Computed values

When LiTiRhGe (space group F-43m) (on the lattice of LiHfRhGe) is calculated with HSE06, the theoretical minimum direct energy gap is 2.168 eV and the m$_h$* (harmonic average over directions) is 0.776 m_e.
We ran DD-r2SCANH on NaB$_6$C (space group Amm2) (+3% (001) biaxial strain) and found that its theoretical minimum direct energy gap is 2.456 eV.
When Sb$_4$SeO$_7$ (space group P$\bar{1}$) is calculated with r2SCAN-L, the theoretical minimum direct energy gap is 0.518 eV.
When BeSiAs$_2$ (space group Amm2) is calculated with HSEsol, the theoretical minimum direct energy gap is 0.653 eV and the m$_h$* (harmonic average over directions) is 0.301 m_e.
When NaGaCl3Br (space group Cm) (-2.4% uniaxial strain along [010]) is calculated with evGW0@r2SCAN, the theoretical minimum direct energy gap is 7.382 eV.
We ran HSE06 on Na$_2$CrO$_4$ (space group R$\bar{3}$) and found that its theoretical minimum direct energy gap is 4.414 eV.
We ran HSE06+D3 on ordered Zr$_{0.25}$Ti$_{0.75}$Se$_3$ (space group Cm) (+0.5% axial strain in the [100] direction) and found that its theoretical minimum direct energy gap is 0.885 eV, its strain energy is 0.104 meV/atom and its longitudinal stress in uniaxial tension (+) or compression (−) is 0.471 GPa.
When CaNiF$_6$ (space group R$\bar{3}$) is calculated with SCAN, the theoretical minimum direct energy gap is 2.635 eV.
When unstrained LiBi4Nb3O14 (C2/c) is measured, the band gap is 3.0 eV (UV-visible spectra). We ran HSE06 on LiBi$_4$Nb$_3$O$_{14}$ (space group C2/c) (under +1.5% shear between [001] and [010]) and found that its theoretical minimum direct energy gap is 4.207 eV, its m$_h$* (harmonic average over directions) is 1.169 m_e, its strain energy is 0.494 meV/atom and its shear stress is 0.785 GPa.
When BaGa2Te4 (space group Cccm) (on the lattice of SrGa2Te4) is calculated with PBEsol, the theoretical minimum direct energy gap is 0.417 eV.
When Y3ScGa4O12 (space group Pm) (on the lattice of Y3ScAl4O12) is calculated with HSE06, the theoretical minimum direct energy gap is 6.825 eV, the Hill shear modulus is 112.6 GPa, the E$_{VRH}$ is 297.6 GPa, the VRH Poisson's ratio is 0.322, the aggregate compressional wave velocity V$_P$ is 8.100 km s⁻¹ and the polycrystalline transverse sound velocity is 4.148 km s⁻¹.
We ran r2SCAN+D3(BJ) on AlIn3Br12 (space group C2) (+0.8% biaxial strain in the (100) plane) and found that its theoretical minimum direct energy gap is 3.201 eV.
When Rb$_2$LaBiS$_4$ (space group P2/m) (under an applied pressure of 2 GPa) is calculated with sX-LDA, the theoretical minimum direct energy gap is 2.574 eV.
We ran HSE06 on γ-Ba$_4$Ta$_2$O$_9$ (space group P6$_3$/m) and found that its theoretical minimum direct energy gap is 5.336 eV.
Experiment gives unstrained GaS (hexagonal, P63/mmc) a smallest direct gap of 3.05 eV. When beta-GaS (space group P6$_3$/mmc) (-0.75% axial strain in the [11$\bar{2}$0] direction) is calculated with MS1, the theoretical minimum direct energy gap is 2.388 eV.
We ran HSE12 on Pb$_3$STe$_2$ (space group P3m1) and found that its theoretical minimum direct energy gap is 1.303 eV.
We ran r2SCAN on LaSeH (space group P-6m2) and found that its theoretical minimum direct energy gap is 2.769 eV.
We ran HSE12 on W$_2$SO$_5$ (space group P4mm) (under +1.2% shear between [001] and [110]) and found that its theoretical minimum direct energy gap is 2.208 eV.
When ST12 Ge (-0.5% (001) biaxial strain) is calculated with MS0, the theoretical minimum direct energy gap is 0.690 eV.
In the lab, Ag2Se (P212121) shows a band gap of 0.07 eV (approximate). When Ag$_2$Se (space group Cmcm) is calculated with HSE12s, the theoretical minimum direct energy gap is 1.407 eV.
We ran HSE06 on Sc$_3$Y$_2$Ga$_2$N$_7$ (space group R3m) (+2.4% (0001) biaxial strain) and found that its theoretical minimum direct energy gap is 2.348 eV.
We ran DSH on C$_{20}$H$_{12}$Cl$_2$N$_4$O$_4$ (space group Cc) and found that its theoretical minimum direct energy gap is 3.704 eV.
When ZrPt$_2$S$_3$Se$_3$ (space group P3m1) is calculated with r2SCAN+D3(BJ), the theoretical minimum direct energy gap is 1.137 eV.
We ran rSCAN on La$_4$GeZrO$_{10}$ (space group Amm2) and found that its theoretical minimum direct energy gap is 3.646 eV.